At the r2SCAN meta-GGA level, the titanium molybdenum nitride Ti₃MoN₄ (C2/m) shows an a-axis length of 5.183 Å, a b lattice parameter of 2.996 Å, a lattice parameter c of 10.10 Å, a crystallographic density Dx of 6.355 g/cc, a ⟨dNN⟩ of 2.115 Å and a mean Ti–neighbor distance (6 nearest neighbors) of 2.111 Å.
At the r2SCAN meta-GGA level, ruthenium on the iron site (RuFe) (13-fold site) in Fe₅Al₈ intermetallic (I4̄3m) (1 in 10) shows an a-axis length of 8.819 Å, an average nearest-neighbor distance at the 13-coordinate dopant site of 2.700 Å and a volumetric strain based on volume per atom of 1.530 %.
According to MVS, Zn₂Al₃ intermetallic (P3̄m1) has a density of electronic states g(E) within roughly 0.4 eV on either side of the Fermi level of 0.335 states/eV per atom.
When undoped AgAlO2 (3-layer polytype, R-3m) is measured, the band gap is 3.2 eV (powder, diffuse reflectance). At the HSE06 hybrid DFT level, Te substituting for Ag in delafossite AgAlO2 (R-3m) (14.3% Te) shows a calculated largest energy gap near the Fermi level of 1.792 eV and a calculated occupied-unoccupied gap of 0.000 eV.